Crystal  Symmetry  Case  Functional  Result  lab value
PtPd3Ni2Si3  Amm2  (010) face, 5.3 Å thick layer  PBEsol  mean distance to the nearest neighbour 2.311 Å; distance between the film's outermost nuclei 4.118 Å; shortest distance between two atoms 2.243 Å  -
RbNaS3  Cmc21  -  optB88-vdW  electron effective mass 0.56 electron masses  -
TiO2  Pnma  -  revPBE  computed band gap 2.96 eV  TiO2 (anatase, I41/amd): band gap = 3.2 eV
Pd8Sn3PbGe4  Cm  -  PET-OMAD-S (machine-learned potential)  transverse speed of sound in a polycrystal 1.930 km/s; elastic Debye temperature 249.0 K  -